{"formula": "L10 VIr", "sg": "P4/mmm", "xc": "PET-OMat-S (machine-learned potential)", "volume [Å³/atom]": 13.9, "observed": "volume 13.79 Å³/atom (diffraction)"}
{"formula": "PbBi", "sg": "Fm-3m", "xc": "DFT (PBE)", "volume [Å³/atom]": 34.9}
{"formula": "titanium monosulfide", "sg": "P-6m2", "case": "+1% [0001] uniaxial strain", "xc": "DFT (PBE)", "volume [Å³/atom]": 15.0, "observed": "unstrained TiS (R-3m): volume 14.86 Å³/atom (diffraction)"}
{"formula": "Sn₂HfGeSi₂N₈", "sg": "Cm", "case": "-0.8% [001] uniaxial strain", "xc": "SevenNet-0+D3(BJ) (machine-learned potential)", "volume [Å³/atom]": 11.0}
{"formula": "W₃Al", "sg": "Immm", "case": "+1.2% [001] uniaxial strain", "xc": "EAM (force field)", "volume [Å³/atom]": 16.6}
{"formula": "Hf₂SiN₄", "sg": "Fd-3m", "xc": "DFT (PBEsol)", "volume [Å³/atom]": 11.4}
{"formula": "ordered Ge₁.₅Si₁.₅N₄", "sg": "Pm", "xc": "PET-OMat-S (machine-learned potential)", "volume [Å³/atom]": 11.6}
{"formula": "TiTa2NbN4", "sg": "P2/m", "case": "at 6 GPa", "xc": "DFT (PBE)", "volume [Å³/atom]": 10.3}